Simulation summary

With r²SCAN, we obtain for NiTiN2 [I41/amd] an electron band mass of 1.90 m0.
Calculations on ErZnF5 [Immm] with r²SCAN yield a volume of 11.5 Å³ per atom.
Calculations on La2Ni2Br [P-6m2] with GGA-PBE yield a formation energy from the elements of -0.83 eV/atom.
With r²SCAN, we obtain for MgPt(CN)2 [Amm2] a net spin moment of 0.00 Bohr magnetons per atom.
Calculations on Na2CdCl4 [Imma] with r²SCAN yield a volume of 26.1 Å³ per atom.
With r²SCAN, we obtain for Ba2AgTeO6 [I4/m] a computed E_gap of 0.46 eV.
Calculations on Na4Al3Si3O12(O2) [C2] with r²SCAN yield a volume of 14.2 Å³ per atom.
Calculations on Eu2RhH5 [I4mm] with r²SCAN yield a density ρ of 6.60 g/cc, an E_compound − E_competing phases of 9 meV/atom, a cohesive energy of 3.34 eV/atom and a density of states at the Fermi energy of 0.10 per eV per atom.
With r²SCAN, we obtain for NbOsSb [F-43m] a density ρ of 11.28 g/cc, an E_compound − E_competing phases of -140 meV/atom and a cohesive energy of 6.09 eV/atom.
Calculations on zinc-blende AgBr with r²SCAN yield a volume of 30.4 Å³ per atom. In the lab, AgBr (Fm-3m) shows a volume of 24.04 Å³/atom (diffraction).
With r²SCAN, we obtain for ErRh2Cd [Fm-3m] (remark: 4f levels left out) a computed E_gap of 0.00 eV.
Calculations on K2Au2SnS4 [Fddd] with HSE yield a computed E_gap of 2.93 eV. When K2Au2SnS4 (P-1) is measured, the band gap is 2.78 eV.